SnS (Pnma): theory against experiment

Bulk modulus
- calculated, PET-MAD-S 1.6 (machine-learned potential): 25.8 GPa
- calculated, DFT-LDA: 42.64 GPa
- calculated, DFT (PBEsol): 38.47 GPa
- expt.: 36.6 GPa (synchrotron powder XRD under pressure)
- expt.: 38.68 GPa (polycrystal, 97% dense, ultrasonic speeds)

Band gap
- calculated, DFT (PBEsol): 0.60 eV
- calculated, AM05: 0.67 eV
- calculated, PBE0: 1.74 eV
- calculated, DD-r²SCANH with spin-orbit coupling: 0.96 eV
- calculated, HSE06 hybrid DFT: 0.97 eV
- calculated, HSE06+D3: 0.93 eV
- calculated, r2SCAN meta-GGA: 0.73 eV
- calculated, HSE03: 0.87 eV
- calculated, DFT-LDA: 0.61 eV
- calculated, PBEsol+SOC: 0.57 eV
- calculated, MS2: 0.63 eV
- calculated, derived from G0W0@r²SCAN: 1.07 eV
- calculated, DFT (PBE): 0.65 eV
- calculated, GW (G0W0@PBE): 0.85 eV
- expt.: 1.08 eV (orthorhombic, single crystal, 300 K, indirect, optical absorption)
- expt.: 1.1 eV (orthorhombic, approximate)
- expt.: 1.11 eV (orthorhombic, single crystal, 77 K, indirect, optical absorption)

Lattice thermal conductivity at 300 K
- calculated, Boltzmann equation in PET-OMAD, on a structure that the potential relaxed and DFT didn't, by the Boltzmann equation in a learned potential: 1.75 W/(m K)
- calculated, Boltzmann equation in PET-MAD, on a structure that the potential relaxed and DFT didn't, by the Boltzmann equation in a learned potential: 2.27 W/(m K)
- calculated, Boltzmann equation in r²SCAN+rVV10: 2.47 W/(m K)
- calculated, Boltzmann equation in the hybrid HSE06+D3, by the Boltzmann equation in HSE06: 2.79 W/(m K)
- expt.: 1.23 W/(m K) (thermal conductivity, polycrystal, 295 K, less the electrons' part, laser flash)
- expt.: 2.42 W/(m K) (thermal conductivity, single crystal, 300 K, light flash and DSC)
- expt.: 1.918 W/(m K) (thermal conductivity, polycrystal, 99% dense, 323 K, total conductivity from thermal diffusivity)
- expt.: 3.03 W/(m K) (thermal conductivity, single crystal, 298 K, lattice part, before Se alloying)

Young's modulus
- calculated, DFT-LDA: 65.54 GPa
- calculated, PET-MAD-S 1.6 (machine-learned potential): 39.88 GPa
- calculated, DFT (PBEsol): 60.86 GPa
- expt.: 39.6 GPa (ultrasonic pulse echo)

Poisson's ratio
- calculated, DFT-LDA: 0.244
- calculated, PET-MAD-S 1.6 (machine-learned potential): 0.242
- calculated, DFT (PBEsol): 0.236
- expt.: 0.251 (polycrystal, 97% dense, ultrasonic longitudinal and transverse speeds)
- expt.: 0.37 (ultrasonic pulse echo)

Density
- calculated, vdW-DF-cx: 5.29 g/cm³
- calculated, HSEsol: 5.27 g/cm³
- calculated, HSE06+D3: 5.43 g/cm³
- calculated, DFT (PBEsol): 5.332 g/cm³
- expt.: 5.08 g/cm³ (orthorhombic)
- expt.: 5.22 g/cm³ (orthorhombic, 298 K)
- expt.: 5.27 g/cm³
- expt.: 5.19 g/cm³ (GeS type, X-ray density, X-ray diffraction)